Task: estimate the MACE-MPA-0 (machine-learned potential) result for BaSrFeBiSe6 in F-43m (at 0.5 GPa).
Answer: volume 28.5 Å³ per atom

Task: estimate the DFT-PBEsol result for Ta3VW2N6 in Pmm2 (+1.5% biaxial strain in the (001) plane).
Answer: volume 10.3 Å³ per atom

Q: What does optB88-vdW give for GaAl2Sb3 in Imm2?
A: The volume is 30.4 Å³ per atom.

Task: estimate the PBE+U result for Sr2InVO5 in Ima2.
Answer: volume 15.5 Å³ per atom

Q: What does PET-OMAD-S (machine-learned potential) give for SnSi5C6 in Cm (+1.2% biaxial strain in the (001) plane)?
A: The volume is 11.4 Å³ per atom.

Task: estimate the CHGNet 0.3.0 (machine-learned potential) result for LaSbRu2O6 in R32.
Answer: volume 12.4 Å³ per atom

Task: estimate the DFT-PBE result for HfZr3O8 in Amm2 (-1% biaxial strain in the (001) plane).
Answer: volume 11.3 Å³ per atom

Q: What does DFT-PBEsol give for TaZr2Si3C6 in P3m1?
A: The volume is 12.7 Å³ per atom.

Task: estimate the DFT-PBE result for SnSb7 in R3m (+0.5% uniaxial strain along [11-20]).
Answer: volume 31.7 Å³ per atom

Q: What does MACE-MPA-0 (machine-learned potential) give for lithium gallium ditelluride in R3m?
A: The volume is 30.5 Å³ per atom.

Task: estimate the PBE+D3(BJ) result for BiSb3S6 in Cm.
Answer: volume 24.2 Å³ per atom

Q: What does rigid-ion Morse (force field) give for ordered Mg0.2Zn0.8O in I-4m2?
A: The volume is 11.7 Å³ per atom.

Q: What does PET-OMat-S (machine-learned potential) give for NbWMo in I4mm?
A: The volume is 16.7 Å³ per atom.

Task: estimate the DFT-PBE result for Sn3Si2Ge5 in R3m.
Answer: volume 26.7 Å³ per atom

Task: estimate the DFT (r2SCAN) result for PbCaTi2O6 in P4/mmm.
Answer: volume 11.9 Å³ per atom

Task: estimate the DFT-PBE result for Rb5CuSe3 in P-62m.
Answer: volume 41.4 Å³ per atom

Task: estimate the SevenNet-0 (machine-learned potential) result for BiSi3 in Im-3m (+2% biaxial strain in the (001) plane).
Answer: volume 21.6 Å³ per atom

Q: What does DFT-PBE give for Zr4Cr4Si5P2 in I4/mmm?
A: The volume is 14.8 Å³ per atom.

Task: estimate the DFT-PBE result for YAl3N4 in Cm.
Answer: volume 12.4 Å³ per atom

Q: What does SevenNet-l3i5 (machine-learned potential) give for Cs2FeGaS4 in C2 (+1.5% biaxial strain in the (001) plane)?
A: The volume is 32.8 Å³ per atom.

Task: estimate the MACE-MPA-0 (machine-learned potential) result for lithium borocarbide in P6_3/mmc.
Answer: volume 7.7 Å³ per atom

Q: What does DFT-PBE give for PtSi2C2Sn in Imm2?
A: The volume is 14.4 Å³ per atom.

Q: What does MACE-MPA-0 (machine-learned potential) give for KLiBi2O6 in R3?
A: The volume is 14.4 Å³ per atom.

Task: estimate the PET-MAD-S 1.6 (machine-learned potential) result for W4HfSi7 in Amm2 (at 4 GPa).
Answer: volume 14.1 Å³ per atom

Q: What does DFT-PBEsol give for Ti3Nb3Al2C4 in P-3m1?
A: The volume is 12.8 Å³ per atom.

Q: What does GFN1-xTB (tight binding) give for AlB3N4 in Imm2 (at 1 GPa)?
A: The volume is 10.7 Å³ per atom.

Task: estimate the DFT-PBE result for Co3PtSi4 in R3.
Answer: volume 11.8 Å³ per atom

Q: What does MACE-MPA-0 (machine-learned potential) give for AlH3 in R-3c (-2.4% biaxial strain in the (0001) plane)?
A: The volume is 8.6 Å³ per atom.
In the lab, unstrained AlH3 (Pnnm) shows a volume of 9.52 Å³/atom (293 K, diffraction).

Q: What does DFT-PBE give for AlGa3Sb3As in Cm?
A: The volume is 28.7 Å³ per atom.

Task: estimate the DFT (r2SCAN) result for La6AgIn in P-6m2.
Answer: volume 31.7 Å³ per atom

Q: What does GFN1-xTB (tight binding) give for NbMoS3Se in P3m1 (at 6 GPa)?
A: The volume is 15.9 Å³ per atom.

Task: estimate the optB88-vdW result for HfTiN in Cmmm.
Answer: volume 14.0 Å³ per atom